Sr7CuZr8(BO3)16 (P1) by r2SCAN0 (remark: the magnetic order is undecided) -> maximum on-site magnetic moment 0.84 μ_B, magnetisation μ_0M 0.01 T
NdMn2Si2 (I4/mmm) by r²SCAN (remark: 4f moments left out) -> maximum on-site magnetic moment 3.42 μ_B, magnetisation μ_0M 0.00 T, absolute spin polarisation at the Fermi level 0.00 %, energy gain of the FM state over the most stable alternative spin configuration -82 meV per magnetic atom [expt.: ordered moment = 2.83 μB (for Nd, 1.6 K, neutron diffraction), saturation moment per atom = 1.03 μB (ThCr2Si2 type, powder, 4.2 K, at 20 kOe, Faraday method)]
Ni3Sn-type UPt3 by r²SCAN -> maximum on-site magnetic moment 1.75 μ_B, magnetisation μ_0M 0.31 T, absolute spin polarisation at the Fermi level 77 %, energy gain of the FM state over the most stable alternative spin configuration 15 meV per magnetic atom [expt.: ordered moment = 0.02 μB (single crystal, for U, approximate, neutron diffraction)]
Cu7ZnCr8O32 (P-1) by r2SCAN+U -> maximum on-site magnetic moment 0.73 μ_B, magnetisation μ_0M 0.02 T, energy gain of the FM state over the most stable alternative spin configuration -2 meV per magnetic atom
Ba2In (Pnma) by r²SCAN (remark: the magnetic order is undecided) -> maximum on-site magnetic moment 0.14 μ_B, magnetisation μ_0M 0.04 T, absolute spin polarisation at the Fermi level 18 %
CuTe7Se8O32 (P1) by r²SCAN (remark: the magnetic order is undecided) -> maximum on-site magnetic moment 0.69 μ_B, magnetisation μ_0M 0.02 T, energy gain of the FM state over the most stable alternative spin configuration 0.0 meV per magnetic atom
Fe6AlGe (P4/mmm) by r²SCAN -> maximum on-site magnetic moment 2.70 μ_B, magnetisation μ_0M 1.80 T, absolute spin polarisation at the Fermi level 34 %, energy gain of the FM state over the most stable alternative spin configuration 138 meV per magnetic atom
Mg3Al4Rh(HPO4)4(PO4)4·8H2O (P1) by r²SCAN (remark: the magnetic order is undecided) -> maximum on-site magnetic moment 0.71 μ_B, magnetisation μ_0M 0.02 T, energy gain of the FM state over the most stable alternative spin configuration 0.0 meV per magnetic atom
Sr4MnTi3O12 (Im-3m) by r²SCAN -> maximum on-site magnetic moment 2.46 μ_B, magnetisation μ_0M 0.00 T, energy gain of the FM state over the most stable alternative spin configuration -3 meV per magnetic atom
PuNi2Ga (Pmma) by r²SCAN -> maximum on-site magnetic moment 4.72 μ_B, magnetisation μ_0M 0.00 T, absolute spin polarisation at the Fermi level 0.00 %, energy gain of the FM state over the most stable alternative spin configuration -13 meV per magnetic atom
Mg2MnWO6 (R3) by r2SCAN+U+rVV10 -> maximum on-site magnetic moment 4.08 μ_B, magnetisation μ_0M 0.00 T, energy gain of the FM state over the most stable alternative spin configuration -3 meV per magnetic atom
CaCu5-type GdFe5 by r²SCAN -> maximum on-site magnetic moment 7.41 μ_B, magnetisation μ_0M 0.65 T, absolute spin polarisation at the Fermi level 62 %, energy gain of the FM state over the most stable alternative spin configuration -92 meV per magnetic atom [expt.: saturation magnetisation = 0.45 T (CaCu5 type, 298 K)]
GdThTe6 (Pm) by r2SCAN+rVV10 (remark: the magnetic order is undecided) -> maximum on-site magnetic moment 7.04 μ_B, magnetisation μ_0M 0.00 T, absolute spin polarisation at the Fermi level 0.00 %, energy gain of the FM state over the most stable alternative spin configuration -1 meV per magnetic atom
rutile-type CoO2 by r²SCAN -> maximum on-site magnetic moment 0.55 μ_B, magnetisation μ_0M 0.46 T, absolute spin polarisation at the Fermi level 98 %, energy gain of the FM state over the most stable alternative spin configuration 66 meV per magnetic atom
FePd2Au (P4/mmm) by OFR2 -> maximum on-site magnetic moment 3.17 μ_B, magnetisation μ_0M 0.73 T, absolute spin polarisation at the Fermi level 55 %, energy gain of the FM state over the most stable alternative spin configuration 7 meV per magnetic atom
Ba3SnN (P4/mmm) by r²SCAN (remark: the magnetic order is undecided) -> maximum on-site magnetic moment 0.34 μ_B, magnetisation μ_0M 0.06 T, absolute spin polarisation at the Fermi level 69 %, energy gain of the FM state over the most stable alternative spin configuration 0.0 meV per magnetic atom
AlTi2O5 (Cmcm) by HSE06 -> maximum on-site magnetic moment 0.62 μ_B, magnetisation μ_0M 0.00 T, energy gain of the FM state over the most stable alternative spin configuration -4 meV per magnetic atom
Hf3Al2N (P4132) by r²SCAN -> maximum on-site magnetic moment 0.05 μ_B, magnetisation μ_0M 0.05 T, absolute spin polarisation at the Fermi level 42 %
MnGa2 (P4/mmm) by PBEsol (remark: the magnetic order is undecided) -> maximum on-site magnetic moment 1.40 μ_B, magnetisation μ_0M 0.31 T, absolute spin polarisation at the Fermi level 6 %, energy gain of the FM state over the most stable alternative spin configuration 3 meV per magnetic atom
TaFeGe (P-62m) by r²SCAN -> maximum on-site magnetic moment 2.28 μ_B, magnetisation μ_0M 0.00 T, absolute spin polarisation at the Fermi level 0.00 %, energy gain of the FM state over the most stable alternative spin configuration -102 meV per magnetic atom
Ca3InO (Pm-3m) by r²SCAN -> maximum on-site magnetic moment 0.11 μ_B, magnetisation μ_0M 0.03 T, absolute spin polarisation at the Fermi level 10 %, energy gain of the FM state over the most stable alternative spin configuration 8 meV per magnetic atom
Fe4CoGa (P4/mmm) by r²SCAN -> maximum on-site magnetic moment 2.92 μ_B, magnetisation μ_0M 1.99 T, absolute spin polarisation at the Fermi level 43 %, energy gain of the FM state over the most stable alternative spin configuration 8 meV per magnetic atom
Fe2GaSi (P4/mmm) by r²SCAN (remark: the magnetic order is undecided) -> maximum on-site magnetic moment 0.15 μ_B, magnetisation μ_0M 0.07 T, absolute spin polarisation at the Fermi level 58 %, energy gain of the FM state over the most stable alternative spin configuration 2 meV per magnetic atom
La2Al2Ge (Cmcm) by r2SCAN+rVV10 (remark: the magnetic order is undecided) -> maximum on-site magnetic moment 0.19 μ_B, magnetisation μ_0M 0.05 T, absolute spin polarisation at the Fermi level 15 %, energy gain of the FM state over the most stable alternative spin configuration 2 meV per magnetic atom
FeIn36Te18Se17 (P3m1) by r2SCAN+rVV10 -> maximum on-site magnetic moment 2.88 μ_B, magnetisation μ_0M 0.00 T, energy gain of the FM state over the most stable alternative spin configuration -5 meV per magnetic atom
Sc2In (P63/mmc) by r²SCAN (remark: the magnetic order is undecided) -> maximum on-site magnetic moment 0.42 μ_B, magnetisation μ_0M 0.16 T, absolute spin polarisation at the Fermi level 81 %, energy gain of the FM state over the most stable alternative spin configuration 1 meV per magnetic atom
LaFe2Ge2 (I4/mmm) by r²SCAN -> maximum on-site magnetic moment 2.86 μ_B, magnetisation μ_0M 0.69 T, absolute spin polarisation at the Fermi level 41 %, energy gain of the FM state over the most stable alternative spin configuration 12 meV per magnetic atom
pseudobrookite CoTi2O5 by HSE06 -> maximum on-site magnetic moment 2.56 μ_B, magnetisation μ_0M 0.00 T, energy gain of the FM state over the most stable alternative spin configuration -12 meV per magnetic atom
Sc2CoAgSn2 (Pmc21) by r2SCAN+rVV10 -> maximum on-site magnetic moment 1.58 μ_B, magnetisation μ_0M 0.00 T, absolute spin polarisation at the Fermi level 0.00 %, energy gain of the FM state over the most stable alternative spin configuration -23 meV per magnetic atom
anti-CdCl2-type Y2C by r²SCAN -> maximum on-site magnetic moment 0.02 μ_B, magnetisation μ_0M 0.05 T, absolute spin polarisation at the Fermi level 5 %
Cu2NiTeO6 (Ibca) by r2SCAN+U -> maximum on-site magnetic moment 1.69 μ_B, magnetisation μ_0M 0.00 T, energy gain of the FM state over the most stable alternative spin configuration -15 meV per magnetic atom
GdNiGa4 (Cmcm) by r²SCAN -> maximum on-site magnetic moment 7.07 μ_B, magnetisation μ_0M 0.00 T, absolute spin polarisation at the Fermi level 0.00 %, energy gain of the FM state over the most stable alternative spin configuration -11 meV per magnetic atom